r²SCAN gives monoclinic Mo2Ir3Co3 [Pm] a formation energy of -0.17 eV/atom.

PET-OMat-S (machine-learned potential) gives orthorhombic Cu2Ge2SSe3 [Cmmm] a formation energy of -0.09 eV/atom.

Experimentally, MoTe2 (P21/m) has a formation enthalpy of -84 kJ/mol (powder, 298.15 K, quoted from O'Hare and Hope). r2SCAN+rVV10 gives monoclinic MoTe2 [C2/m] a formation energy of -0.29 eV/atom.

r²SCAN predicts that rhombohedral SrCu3 [R-3m] has a formation energy of -0.06 eV/atom.